Calculated properties

| Compound | Symmetry | System | Functional | Remark | Result | measured |
|---|---|---|---|---|---|---|
| bcc Nb | - | - | PW91 | - | mean density of states in a window of roughly ±0.2 eV centred on E_F 1.549 states/eV per atom; avg. Fermi velocity v_F 5.502 10⁵ m/s; isotropic shear modulus μ (Hill approximation) 22.11 GPa; E_VRH 63.66 GPa; C11 248.5 GPa; C12 139.0 GPa | shear modulus = 37.5 GPa (bcc, polycrystal, 298 K), Young's modulus = 104 GPa (bcc), C11 = 246.5 GPa (bcc), C12 = 134 GPa |
| AlW2Mo3 | Pm | - | DFT-PBEsol | - | mean density of states in a window of roughly ±0.2 eV centred on E_F 0.548 states/eV per atom | - |
| NbBSi2 | R3m | - | WC | - | mean density of states in a window of roughly ±0.2 eV centred on E_F 0.405 states/eV per atom; avg. Fermi velocity v_F 5.395 10⁵ m/s | - |
| Ni3Cu3Sn2 | Pm | under uniaxial strain of +1.5% in the [001] direction | DFT-PBEsol | - | mean density of states in a window of roughly ±0.2 eV centred on E_F 0.511 states/eV per atom; strain energy E_s 1.266 meV/atom; uniaxial stress (tension positive) 2.014 GPa | - |
| PdNiGeSi | Pm | - | DFT-PBE | - | mean density of states in a window of roughly ±0.2 eV centred on E_F 0.294 states/eV per atom | - |
| InGa4As2Sb3 | R3m | - | DFT (LDA) | doubtful | mean density of states in a window of roughly ±0.2 eV centred on E_F 0.029 states/eV per atom | - |
| PbSiC2 | P-3m1 | keeping the GeSiC2 lattice | rev-vdW-DF2 | - | mean density of states in a window of roughly ±0.2 eV centred on E_F 0.398 states/eV per atom | - |
| LaIn3 | Pm-3m | - | rev-vdW-DF2 | doubtful | mean density of states in a window of roughly ±0.2 eV centred on E_F 0.504 states/eV per atom; avg. Fermi velocity v_F 6.150 10⁵ m/s | - |
| FeSi | P63/mmc | started as NiAs type | vdW-DF | - | mean density of states in a window of roughly ±0.2 eV centred on E_F 1.044 states/eV per atom; avg. Fermi velocity v_F 3.324 10⁵ m/s; total energy with respect to the P213 structure 162.2 meV/atom | - |
| HfTaSi2 | Pmmm | - | DFT (LDA) | - | mean density of states in a window of roughly ±0.2 eV centred on E_F 0.504 states/eV per atom; avg. Fermi velocity v_F 5.953 10⁵ m/s | - |
| PtNiCu2 | R3m | - | LAK | - | mean density of states in a window of roughly ±0.2 eV centred on E_F 0.517 states/eV per atom; avg. Fermi velocity v_F 5.145 10⁵ m/s; spin polarization P close to the Fermi level -42.02 %; maximum site-projected spin moment 0.967 Bohr magnetons | - |
| WMnO4 | Cmmm | - | DFT-r2SCAN | - | mean density of states in a window of roughly ±0.2 eV centred on E_F 0.244 states/eV per atom; spin polarization P close to the Fermi level 61.22 %; maximum site-projected spin moment 3.919 Bohr magnetons | WMnO4 (P2/c): ordered moment = 4.6 μB (for Mn, at a low temperature, by neutron powder diffraction, on a polycrystal) |
| Ni3Cu5 | Cm | under biaxial strain of +2.25% in the (001) plane, other dimensions fixed | DFT-PBE | doubtful | mean density of states in a window of roughly ±0.2 eV centred on E_F 0.809 states/eV per atom | - |
| HfNbTe4 | P2/m | keeping the HfVTe4 lattice | DFT-r2SCAN | - | mean density of states in a window of roughly ±0.2 eV centred on E_F 0.552 states/eV per atom | - |
| ZnSiSb2 | R3m | - | PBE+D3(BJ) | - | mean density of states in a window of roughly ±0.2 eV centred on E_F 0.205 states/eV per atom; avg. Fermi velocity v_F 4.803 10⁵ m/s | - |
| NbSnTe4 | P3m1 | - | DFT-PBEsol | - | mean density of states in a window of roughly ±0.2 eV centred on E_F 0.833 states/eV per atom | - |